Calculated properties

Crystal & Symmetry & Case & experimental value & Method & Remark & Result \\
\hline
AlGa4N3O3 & Pmm2 & - & - & GGA-PBEsol & - & bulk elastic modulus 115 GPa \\
CuSiAsS & R3m & - & - & HSE & - & lowest optical phonon frequency at Γ (imaginary shown as negative) 77.71 cm^-1 \\
B2PAs & P-4m2 & +1.5% biaxial strain in the (100) plane & - & GFN1-xTB (tight binding) & - & cell volume per atom 12.8 A^3/atom \\
YSc3Al4Sn4 & Cm & - & - & r²SCAN+rVV10 & - & computed band-gap energy 0.00 eV \\
HfZrCoNi & Amm2 & biaxially strained by -2% in the (001) plane & - & r²SCAN & without LO-TO splitting & top zone-centre optical mode 237 cm^-1 \\
Rb2Mg3GeP4 & C222 & - & - & GGA-PBEsol & - & enthalpy of formation -0.52 eV atom⁻¹ \\
L12 tantalum trialuminide & - & - & - & GGA-PBEsol & - & near-Fermi-level density of states (DOS, window half-width ≈ 0.2 eV) 0.547 states/eV per atom; average Fermi velocity 5.698 10⁵ m/s \\
NaAcPb2Se4 & I4/mmm & - & - & PBEsol+SOC & doubtful: it includes the strain energy of another functional's geometry & enthalpy of formation -1.09 eV atom⁻¹ \\
zinc-blende ZnS & F-43m & +4.5% shear strain between [110] and [001] & unstrained ZnS (cubic, F-43m): thermal conductivity = 0.27 W/(cm K) (300 K) & GGA-PBEsol & - & lowest optical phonon frequency at Γ (imaginary shown as negative) 274.8 cm^-1; isotropic average of the lattice thermal conductivity tensor at 300 K 37.65 W/m·K; orientation-averaged phonon thermal conductivity at 300 K for isotopically pure material 42.77 W/m·K \\
Sr2CuAgF8 & Fmmm & - & - & GGA-PBEsol & - & cell volume per atom 14.7 A^3/atom \\
SrO (strontium oxide) & P6_3/mmc & constrained to the BaO lattice & SrO (Fm-3m): smallest direct gap = 5.79 eV (at X, at an unstated temperature, by optical measurements, on a single crystal) & HSE & - & computed min. direct gap 3.408 eV \\
SrAu2 & Fd-3m & constrained to the SrPd2 lattice & - & r²SCAN & doubtful: two programs disagree under PBEsol & resistivity ρ at 300 K 27.5 micro-ohm cm \\
Ca2Sn3As & Cm & - & - & SevenNet-l3i5 (machine-learned potential) & - & cell volume per atom 27.5 A^3/atom \\
WPt2Cu & P4/mmm & +1.5% biaxial strain in the (100) plane & - & PET-OMAD-S (machine-learned potential) & without LO-TO splitting & top zone-centre optical mode 196 cm^-1 \\
cubic BaTiO3 & Pm-3m & - & BaTiO3 (P4mm): formation enthalpy = -1659.8 kJ/mol (298 K) & RPA@r²SCAN & - & enthalpy of formation -3.36 eV atom⁻¹ \\
Ca6S5Se & C2/m & - & - & GW (G0W0@PBEsol) & - & computed band-gap energy 3.93 eV \\